Simulation summary

## HfVN2 [P-6m2]
PET-OMAD-S (machine-learned potential) results
elastic stiffness c44: 112.7 GPa
Poisson's ratio (Voigt–Reuss–Hill average): 0.280
longitudinal sound velocity v_l (polycrystalline): 6.536 km/s
aggregate shear-wave velocity V_S: 3.613 km/s
Debye temperature (elastic): 559.3 K

## Li2NiZrO4 [C2/m]
MACE-MPA-0 (machine-learned potential) results
bulk modulus: 92 GPa

## SnCO4 [C2/m]
r²SCAN results
remark: doubtful
directionally averaged hole effective mass (harmonic mean): 2.275 m0

## NbSe2, sheet
PBEsol results
workfunction: 5.6 eV

## Ca2SnTiO6 [P4/mmm]
rigid-ion Morse (force field) results
elastic stiffness c44: 96.83 GPa

## Hg2ZnTe3 [C2], under uniaxial strain of -0.5% in the [100] direction
PET-OMat-S+D3(BJ) (machine-learned potential) results
elastic strain energy: 0.113 meV per atom
longitudinal stress in uniaxial tension (+) or compression (−): -0.242 GPa

## CoNiSn2 [Pmm2], under uniaxial strain of -1.2% in the [100] direction
PBE results
volume: 17 Å³/atom

## Mg4S3Te [Cm], at 4 GPa
PBE results
unit cell dimension a: 14.78 Å
b lattice parameter: 4.118 Å
cell parameter along the c axis: 7.027 Å
crystal density: 2.806 g/cm^3
average nearest-neighbour interatomic distance: 2.454 Å
mean bond length between the Mg site and its 4 nearest neighbours: 2.498 Å

## BiSn [Fm-3m]
PBE+D3(BJ) results
remark: doubtful: the k-mesh, or the interpolation on it, may be too coarse
DOS within ~0.2 eV of E_F: 0.564 states/eV per atom
mean carrier speed at the Fermi energy: 13.00 10⁵ m/s

## In6SbAs5 [P3m1], -2% uniaxial strain along [0001]
PBE results
elastic strain energy: 3.127 meV per atom
longitudinal stress in uniaxial tension (+) or compression (−): -1.595 GPa

## CoIr2Si6 [P-3m1]
PBEsol results
E_f: -0.6 eV per atom

## Ti2Sn2S7Se [P3m1]
r2SCAN+rVV10 results
remark: doubtful: the gap is so narrow that the bands may be crossed or inverted
calculated minimum vertical band gap: 0.188 eV

## WGa2B2 [Imm2], -1.6% biaxial strain in the (100) plane
PBE results
longest B–neighbour distance in the first coordination sphere: 1.703 Å
(100) out-of-plane strain: 1.089 %

## WZ gallium arsenide
PBE+D3 results
elastic stiffness c33: 150.6 GPa
elastic stiffness c44: 32.25 GPa
Poisson's ratio (Voigt–Reuss–Hill average): 0.250
empirical-model Hv: 6.055 GPa
longitudinal sound velocity v_l (polycrystalline): 4.852 km/s
aggregate shear-wave velocity V_S: 2.801 km/s
experiment: GaAs (F-43m): microindentation hardness 721 kgf/mm², longitudinal speed of sound 5.09 km/s (298 K), transverse speed of sound 3.35 km/s (single crystal, 300 K, piezoelectrically active shear mode); GaAs (sphalerite, F-43m): Poisson's ratio 0.29

## ThPb [R-3m]
r2SCAN+SOC results
remark: doubtful: it includes the strain energy of another functional's geometry
E_f: -0.3 eV per atom

## hcp Cu [P63/mmc]
PBE results
DOS within ~0.2 eV of E_F: 0.336 states/eV per atom
mean carrier speed at the Fermi energy: 9.841 10⁵ m/s

## Ta2Hf2CN3 [P-6m2]
r²SCAN results
remark: doubtful: it includes the strain energy of another functional's geometry
E_f: -1.3 eV per atom

## Ga2AlBN4 [Pm]
MACE-MPA-0 (machine-learned potential) results
E_f: -0.7 eV per atom

## WO3 [Pm-3m], +1% biaxial strain in the (001) plane
PBE results
elastic strain energy: 4.838 meV per atom
average in-plane stress (tensile positive): 6.139 GPa

## NaLiTaNbO6 [R3], +0.75% (0001) biaxial strain
HSE06@PBE results
calculated minimum vertical band gap: 5.047 eV

## InGaAl4N6 [Cm], +1.6% (100) biaxial strain
HSE06@PBE results
calculated E_gap: 3.7 eV

## Zr2Fe2AsI [R3m]
PBE results
remark: doubtful
directionally averaged hole effective mass (harmonic mean): 1.274 m0

## ScGaP [P-62m]
PBEsol results
calculated E_gap: 0.0 eV

## cubic aluminium fluoride, under uniaxial strain of -1.5% in the [001] direction
PBEsol results
static ε_r: 5
experiment: unstrained AlF3 (R-3c): static permittivity 6

## YScN2 [Imma]
LDA results
remark: doubtful: it includes the strain energy of another functional's geometry
relative energy E_rel (reference: P4/mmm ordering): -18.76 meV per atom

## Au2CuSn [P-6m2]
PBEsol results
volume: 19 Å³/atom

## SnGeO4 [P21/c], +1.6% (001) biaxial strain
PBEsol results
volume: 10 Å³/atom

## HfTiS4 [P-4m2]
PW91 results
remark: doubtful: it includes the strain energy of another functional's geometry
E_f: -1.1 eV per atom

## gray antimony (Sb), -1% (0001) biaxial strain
PBEsol results
volume: 30 Å³/atom
experiment: unstrained Sb (R-3m): volume 30.20 Å³/atom (diffraction)

## Mn3HgS3Se [Pm]
PET-OMat-S+D3(BJ) (machine-learned potential) results
E_f: -0.5 eV per atom

## Y2CoGa8 [P4/mmm], +1.6% biaxial strain in the (110) plane
LDA results
(110) out-of-plane strain: -0.912 %

## AgGaC [F-43m]
PET-OMAD-S (machine-learned potential) results
E_f: 1.1 eV per atom